When B3 Ca5 F1 O9 (Cm) is calculated with BEEF-vdW, the a-axis lattice constant is 8.217 Å, the unit-cell edge length b is 16.295 Å, the c-axis lattice parameter is 3.585 Å and the β angle is 100.80 degrees. When B3 Ca5 F1 O9 (Cm) is measured, a = 8.129, b = 16.051, c = 3.539 Å (diffraction structure determination, on the paper's own axes).

When Cs2 Hg1 Se8 Sn3 (P212121) is calculated with DFT-PBEsol, the a-axis lattice constant is 7.931 Å, the unit-cell edge length b is 12.562 Å and the c-axis lattice parameter is 18.465 Å. Experiment gives Cs2 Hg1 Se8 Sn3 (P212121) a = 7.92, b = 12.666, c = 18.538 Å (293 K, diffraction, on the paper's own axes).

We ran rev-vdW-DF2 on NaAl11O17 (P63/mmc) and found that its a-axis lattice constant is 5.632 Å and its c-axis lattice parameter is 22.710 Å. In the lab, it shows a = 5.596, c = 22.526 Å (diffraction).

We ran HSE06+D3 on As3 Sn4 (R-3m) and found that its a-axis lattice constant is 4.009 Å and its c-axis lattice parameter is 36.244 Å. As measured, it has a = 4.09, c = 36.06 Å (laitakarite type).

We ran DFT-r2SCAN on CuAl2-type Zr2Ni and found that its a-axis lattice constant is 6.472 Å and its c-axis lattice parameter is 5.245 Å. As measured, Zr2Ni (I4/mcm) has a = 6.509, c = 5.259 Å (303 K, powder XRD).

We ran rev-vdW-DF2 on rock-salt KI and found that its a-axis lattice constant is 7.025 Å. As measured, it has a = 7.05 Å (298 K).

We ran PBE0 on sulvanite Cu3VS4 (P-43m) and found that its a-axis lattice constant is 5.452 Å. Experimentally, Cu3VS4 (P-43m) has a = 5.398 Å (cubic).

We ran revPBE+D3 on monazite-type SrSeO4 and found that its a-axis lattice constant is 6.927 Å, its unit-cell edge length b is 7.408 Å, its c-axis lattice parameter is 8.733 Å and its β angle is 127.11 degrees. Experimentally, it has b = 7.34 Å (single crystal, single-crystal X-ray diffraction, on the paper's own axes).

We ran optB88-vdW on B3 Ba5 F1 O9 (Pnma) and found that its a-axis lattice constant is 7.594 Å, its unit-cell edge length b is 14.831 Å and its c-axis lattice parameter is 10.324 Å. In the lab, it shows a = 7.608, b = 14.83, c = 10.287 Å (293 K, diffraction, on the paper's own axes).

We ran PBE+D3 on B1 Li3 O3 (P21/c) and found that its a-axis lattice constant is 3.214 Å, its unit-cell edge length b is 9.119 Å, its c-axis lattice parameter is 8.263 Å and its β angle is 100.85 degrees.

We ran AM05 on Ge1 In2 Li2 S6 (Cc) and found that its a-axis lattice constant is 12.247 Å, its unit-cell edge length b is 7.191 Å, its c-axis lattice parameter is 12.201 Å and its β angle is 109.96 degrees. As measured, it has a = 12.165, b = 7.084, c = 12.131 Å (single crystal, 296 K, single-crystal diffraction, on the paper's own axes).

When Ba2 Gd1 In1 Te5 (Cmc21) is calculated with r2SCAN+D4, the a-axis lattice constant is 4.567 Å, the unit-cell edge length b is 20.366 Å and the c-axis lattice parameter is 14.242 Å. Experiment gives Ba2 Gd1 In1 Te5 (Cmc21) a = 4.501 Å (153 K, X-ray diffraction, on the paper's own axes).

When cubic Laves phase HfZn2 is calculated with revPBE+D3, the a-axis lattice constant is 7.220 Å. Experimentally, HfZn2 (Fd-3m) has a = 7.32 Å (experimental value quoted from Drašner and Blažina).

When Rh2 Sn1 Ti1 (I4/mmm) is calculated with DFT-r2SCAN, the a-axis lattice constant is 4.120 Å and the c-axis lattice parameter is 7.311 Å.

We ran B3LYP on O18 Se5 Sr2 V3 (Pnma) and found that its a-axis lattice constant is 17.388 Å, its unit-cell edge length b is 10.784 Å and its c-axis lattice parameter is 9.191 Å. In the lab, O18 Se5 Sr2 V3 (Pnma) shows a = 16.921, b = 10.644, c = 9.059 Å (293 K, diffraction, on the paper's own axes).

We ran LAK on Pd2MnSn (Fm-3m) and found that its a-axis lattice constant is 6.532 Å. Measurements on it find a = 6.383 Å (L2_1).

When K2S (Fm-3m) is calculated with AM05, the a-axis lattice constant is 7.407 Å. Experiment gives it a = 7.391 Å (antifluorite).

When Fe1 Pb4 S14 Sb6 (P21/c) is calculated with rev-vdW-DF2, the a-axis lattice constant is 3.896 Å, the unit-cell edge length b is 19.213 Å, the c-axis lattice parameter is 15.661 Å and the β angle is 90.62 degrees.

When marcasite-type RuAs2 (Pnnm) is calculated with vdW-DF2, the a-axis lattice constant is 5.631 Å, the unit-cell edge length b is 6.449 Å and the c-axis lattice parameter is 3.152 Å. Experiment gives it a = 5.428, b = 6.183, c = 2.969 Å (diffraction, on the paper's own axes).

We ran DFT-PBE on spinel ZnCo2O4 and found that its a-axis lattice constant is 8.158 Å. Experiment gives it a = 8.11 Å (spinel structure).

When cubic KZnF3 is calculated with BEEF-vdW, the a-axis lattice constant is 4.168 Å. When KZnF3 (Pm-3m) is measured, a = 4.05 Å.

We ran vdW-DF-cx on As1 Se2 Tl1 (P21/c) and found that its a-axis lattice constant is 6.187 Å, its unit-cell edge length b is 23.423 Å, its c-axis lattice parameter is 12.285 Å and its β angle is 107.81 degrees.

When Bi3 Cl1 O4 (C2/c) is calculated with DFT-PBEsol, the a-axis lattice constant is 19.136 Å, the unit-cell edge length b is 5.663 Å, the c-axis lattice parameter is 5.676 Å and the β angle is 107.02 degrees.

When CsCdInTe3 (C2/c) is calculated with AM05, the a-axis lattice constant is 12.684 Å, the unit-cell edge length b is 12.686 Å, the c-axis lattice parameter is 24.620 Å and the β angle is 97.41 degrees.